{"formula": "W3SnSe5Te3", "sg": "Pm, monoclinic", "case": "-4.5% uniaxial strain along [010]", "xc": "PBE+D3(BJ)", "volume [Å3/atom]": 23}
{"formula": "CaMn3Ni4O12", "sg": "Im-3, cubic", "xc": "PBE+U", "volume [Å3/atom]": 10}
{"formula": "hcp Mg", "sg": "P63/mmc", "xc": "DFT-PBE", "volume [Å3/atom]": 23, "measured": "volume 23.79 Å³/atom (diffraction)"}
{"formula": "beta-manganese dioxide", "sg": "P42/mnm, tetragonal", "case": "-2.4% biaxial strain in the (001) plane", "xc": "DFT-PBEsol", "volume [Å3/atom]": 9, "measured": "unstrained MnO2 (P42/mnm): volume 9.25 Å³/atom (diffraction)"}